Simulation summary

When Cs2HfBr3I3 (space group R3m) is calculated with TPSS, the volume is 45.5 Å³/atom. We ran PET-MAD-S 1.6 (machine-learned potential) on AuCu3-type ThSn3 (-3% biaxial strain in the (001) plane, other dimensions held) and found that its lowest optical phonon at the zone centre (negative if imaginary) is 70.00 cm⁻¹. We ran LDA on Au3Ni (space group Pm-3m) (on the lattice of Pt3Ni) (remark: doubtful) and found that its density of states within about 0.2 eV of the Fermi level is 0.442 states/eV per atom. In the lab, SnS0.25Se0.75 (alloy, Pnma) shows a band gap of 0.94 eV (300 K). When ordered SnS0.25Se0.75 (space group Pmmm) is calculated with optB86b-vdW (remark: doubtful: the gap is so narrow that the bands may be crossed or inverted), the calculated smallest direct gap is 0.060 eV. We ran PBE on R-Nb2O5 (space group C2/m) (+1.5% uniaxial strain along [010]) and found that its energy relative to the unstrained cell is 2.046 meV/atom and its uniaxial stress, positive in tension is 3.034 GPa. When TiMoS4 (space group P-6m2) (on the lattice of WMoS4) is calculated with rSCAN (remark: doubtful), the density of states within about 0.2 eV of the Fermi level is 0.113 states/eV per atom. When hexagonal antiperovskite NaBa3N is calculated with PET-OMat-S (machine-learned potential), the volume is 43.6 Å³/atom. We ran MACE-MPA-0 (machine-learned potential) on ordered GdGa0.5Al0.5O3 (space group Cm) and found that its energy of formation is -3.09 eV/atom. We ran r2SCAN on ZrN (zirconium(III) nitride) (space group P63/mmc) (+1% uniaxial strain along [0001]) and found that its density of states within about 0.2 eV of the Fermi level is 0.333 states/eV per atom, its mean Fermi velocity is 4.916 10⁵ m/s, its energy relative to the unstrained cell is 1.858 meV/atom and its uniaxial stress, positive in tension is 4.795 GPa. When Zr8CN7 (space group C2/m) (+1.2% uniaxial strain along [100]) is calculated with PBE, the volume is 12.3 Å³/atom. When unstrained LuH2 (cubic fluorite-type, Fm-3m) is measured, a = 5.033 Å (powder). When unstrained LuH2 (fluorite, Fm-3m) is measured, the density is 9.22 g/cm³. When cubic lutetium dihydride (-0.5% biaxial strain in the (111) plane) is calculated with PBEsol, the lattice constant a is 4.950 Å, the density is 9.693 g/cm³, the mean distance to the nearest neighbour is 2.142 Å, the shortest distance from Lu to its first shell of neighbours is 2.142 Å, the longest distance from Lu to its first shell of neighbours is 2.148 Å and the strain normal to the (111) plane is 0.219 %. When InC (space group Fm-3m) is calculated with rSCAN, the calculated band gap is 0.00 eV.